{"formula": "orthorhombic Ag2CuAl5", "sg": "Cmmm", "xc": "PET-MAD-S 1.6 (machine-learned potential)", "average volume per atom [A^3/atom]": 15.5}
{"formula": "cubic MoO2", "sg": "Pa-3", "xc": "r2SCAN", "total magnetic moment per atom [μB/atom]": 0.67}
{"formula": "HfZr3O8", "sg": "I-42m", "xc": "r2SCAN", "cell parameter a [Å]": 5.081, "lattice constant c [Å]": 10.43, "crystal density [g/cm3]": 7.158, "mean NN distance [Å]": 2.064, "d_min(O–first shell) [Å]": 2.048, "longest O–X distance (X = first-shell neighbor) [Å]": 2.086}
{"formula": "YPd4Cu2In", "sg": "R-3m", "xc": "WC", "remark": "doubtful: it includes the strain energy of another functional's geometry", "formation energy from the elements [eV per atom]": -0.49}
{"formula": "monoclinic ZrMoSe2Te2", "sg": "P2/m", "xc": "rVV10", "average volume per atom [A^3/atom]": 25.8}
{"formula": "trigonal Pd2AuTe6", "sg": "P-31c", "xc": "OFR2", "remark": "doubtful: it includes the strain energy of another functional's geometry", "E_rel (reference: P-31m ordering, 67% unlike pairs) [meV per atom]": 2.817}
{"formula": "As2Te5", "sg": "C2/m", "xc": "HSE06+D3(BJ)", "remark": "doubtful: it includes the strain energy of another functional's geometry", "formation energy from the elements [eV per atom]": 0.09}
{"formula": "orthorhombic HgBe2Te3", "sg": "Imm2", "xc": "PET-OMAD-S (machine-learned potential)", "compression modulus [GPa]": 52}
{"formula": "tetragonal UIrGa5", "sg": "P4/mmm", "case": "+1.5% uniaxial strain parallel to [100]", "xc": "HSE06", "electronic density of states near the Fermi level (within about 0.2 eV) [states/eV per atom]": 0.454, "strain energy E_s [meV per atom]": -1.008, "applied uniaxial stress (σ > 0 for tension) [GPa]": 1.511}
{"formula": "trigonal Mo3S2Se2Te2", "sg": "P3m1", "xc": "rev-vdW-DF2", "calculated band gap E_g [eV]": 0.00}
{"formula": "simple cubic BaBiO3", "case": "under 8 GPa", "xc": "LAK", "electronic density of states near the Fermi level (within about 0.2 eV) [states/eV per atom]": 0.143}
{"formula": "orthorhombic K2PtI3Br", "sg": "Amm2", "xc": "PBEsol", "lowest zone-center optical phonon frequency (negative if imaginary) [1/cm]": 31.90}
{"formula": "trigonal ZrTaNb", "sg": "P3m1", "case": "-1.2% biaxial strain parallel to (0001)", "xc": "r2SCAN", "electronic density of states near the Fermi level (within about 0.2 eV) [states/eV per atom]": 1.273, "average electron speed at the Fermi level [10⁵ m/s]": 3.007, "strain energy E_s [meV per atom]": 4.181, "mean in-plane stress (negative in compression) [GPa]": -2.755}
{"formula": "rhombohedral MnH12TeO9", "sg": "R3", "case": "under 3 GPa", "xc": "DSH", "maximum site-projected spin moment [μ_B]": 4.702}
{"formula": "θ-Al2O3", "sg": "C2/m", "case": "+2.25% shear strain between [100] and [010]", "xc": "HSE06", "calculated band gap E_g [eV]": 6.58, "measured": "unstrained Al2O3 (θ, C2/m): band gap 7.4 eV"}
{"formula": "hexagonal Cu3Sn", "sg": "P63/mmc", "case": "+2.4% biaxial strain parallel to (11-20)", "xc": "LDA", "average volume per atom [A^3/atom]": 13.8, "measured": "unstrained Cu3Sn (Cmcm): volume 14.28 Å³/atom (293 K, diffraction)"}
{"formula": "orthorhombic Ti6Cr5Al", "sg": "Immm", "xc": "PBEsol", "average volume per atom [A^3/atom]": 13.9}
{"formula": "trigonal RuSn4", "sg": "P3121", "xc": "PBEsol", "compression modulus [GPa]": 86}
{"formula": "kesterite Cu2ZnSiS4", "sg": "I-4", "xc": "PBEsol", "Debye temperature Θ_D from the average sound velocity [K]": 389.9}
{"formula": "tetragonal LaCoGe", "sg": "P4/nmm", "case": "-0.75% biaxial strain parallel to (001)", "xc": "HSE06", "electronic density of states near the Fermi level (within about 0.2 eV) [states/eV per atom]": 0.588, "spin polarization near the Fermi level [%]": -17.86, "maximum site-projected spin moment [μ_B]": 0.950}
{"formula": "orthorhombic V3Cr4Si", "sg": "Pmmm", "xc": "SOGGA", "remark": "doubtful: it includes the strain energy of another functional's geometry", "formation energy from the elements [eV per atom]": -0.20}
{"formula": "zinc-blende NbN", "sg": "F-43m", "case": "under 1.5 GPa", "xc": "PBEsol+DMFT", "maximum dynamically screened moment of a d shell in the paramagnetic state [μ_B]": 0.144, "maximum equal-time d-shell moment [μ_B]": 1.642, "QP mass enhancement": 1.144}
{"formula": "monoclinic PdGeS4", "sg": "P2/m", "xc": "HSE06+D3(BJ)", "calculated band gap E_g [eV]": 0.97}
{"formula": "C14H10N4O4", "sg": "P-1", "case": "-2.4% uniaxial strain along [100]", "xc": "r2SCAN+D3(BJ)", "cell parameter a [Å]": 3.540, "b-axis lattice constant [Å]": 7.533, "lattice constant c [Å]": 12.38, "crystal density [g/cm3]": 1.549, "mean NN distance [Å]": 1.139, "d_min(C–first shell) [Å]": 1.079, "measured": "C14H10N4O4 (P-1): a = 3.684, b = 7.582, c = 12.451 Å (single crystal, 298 K, single-crystal X-ray diffraction, on the paper's own axes)"}
{"formula": "C8H10ClN3O", "sg": "P-1", "case": "at 1 GPa", "xc": "r2SCAN+D3(BJ)", "remark": "without LO-TO splitting", "top zone-centre optical mode [1/cm]": 3588}
{"formula": "monoclinic Lu2NbVO8", "sg": "C2", "case": "under 4.5 GPa", "xc": "PBEsol", "average volume per atom [A^3/atom]": 11.2}
{"formula": "Be2Hg3SSe4", "sg": "I-4m2", "xc": "PET-MAD-S 1.6 (machine-learned potential)", "remark": "without LO-TO splitting", "top zone-centre optical mode [1/cm]": 510}
{"formula": "triclinic C6H4F4Br2P2", "sg": "P-1", "xc": "rVV10", "formation energy from the elements [eV per atom]": -0.45}
{"formula": "monoclinic Hf3ZrS3Se5", "sg": "Cm", "xc": "HSE06+D3(BJ)", "calculated direct band gap [eV]": 1.268}
{"formula": "monoclinic HfCr2TiN2", "sg": "Pm", "xc": "PBEsol", "total magnetic moment per atom [μB/atom]": 0.16}
{"formula": "RhAg3Cu4", "sg": "P2/m", "xc": "r2SCAN", "average volume per atom [A^3/atom]": 14.0}
{"formula": "rhombohedral Al3NO7", "sg": "R3m", "xc": "r2SCAN", "formation energy from the elements [eV per atom]": -2.21}